Formula  Symmetry  System  Method  Volume per atom [Å³ per atom]  measured
GaAlB2As4  Pmm2  -  DFT (LDA)  20.4  -
TiVCN  P4/mmm  +2% uniaxial deformation along [001]  DFT-PBEsol  9.2  -
ordered In0.5Ga0.5P  Amm2  -  PET-OMAD-S+D3(BJ) (machine-learned potential)  22.0  -
sodium tantalum niobium oxide Na2TaNbO6  P4/mmm  P = 12 GPa  DFT-r2SCAN  11.7  -
PdTeSe  C2/m  -1.5% uniaxial deformation along [010]  DFT-PBE  22.7  -
Ag-Cu-Al compound Ag8Cu7Al  P3m1  +1.5% uniaxial deformation along [11-20]  EAM (force field)  15.2  -
ordered Sn0.5Si0.5O2  I41md  -  DFT (LDA)  9.9  -
ordered Zr0.4Ti0.6N  R-3m  -2% uniaxial deformation along [1-100]  PET-OMat-S (machine-learned potential)  10.5  -
CuAu-ordered Ga2SbAs  P-4m2  +1.6% biaxial strain in the (100) plane  DFT-r2SCAN  26.4  -
W7Mo  C2/m  +1% biaxial strain in the (001) plane  PET-OMAD-S (machine-learned potential)  15.8  -
TiGeO4  Cmmm  -  SevenNet-0 (machine-learned potential)  10.3  -
β-tantalum  P42/mnm  -  DFT-PBE  18.7  Ta (P-421m): volume 18.44 Å³/atom (295 K, diffraction)
SnSi5Ge5C  Pm  +2% uniaxial strain along [100]  DFT-PBEsol  20.4  -
ordered Ge0.25Si0.75O2  P3  -  DFT-PBEsol  16.3  -
L10 FePd  P4/mmm  at 5 GPa  DFT-PBEsol  12.8  -
silver tin bromide Ag2SnBr6  Fm-3m  -  DFT (LDA)  27.2  -
Ga3NPAs  P3m1  -  PET-OMat-S (machine-learned potential)  18.6  -
wurtzite cadmium sulfide  -  B4-type starting model  DFT-PBEsol  24.8  volume 25.12 Å³/atom (diffraction)
lead titanium tin oxide PbTi2SnO6  P4/mmm  -  MACE-MPA-0 (machine-learned potential)  12.4  -
magnesium cadmium zinc oxide Mg2CdZnO4  P3m1  ordered P3m1 structure with 10% unlike-atom pairs  MACE-MPA-0 (machine-learned potential)  13.3  -
strontium palladium arsenide SrPd2As2  P4/nmm  -  DFT-PBE  20.6  -
Ba2CaSn3O9  P-3m1  -  SevenNet-0 (machine-learned potential)  14.3  -
ordered Ti2Ge0.5Si0.5  P-6m2  -  DFT-PBE  15.5  -
ordered Hf0.25Ti0.75O2  Cmmm  (010) biaxial strain, ε = +0.75%  GFN1-xTB (tight binding)  9.8  -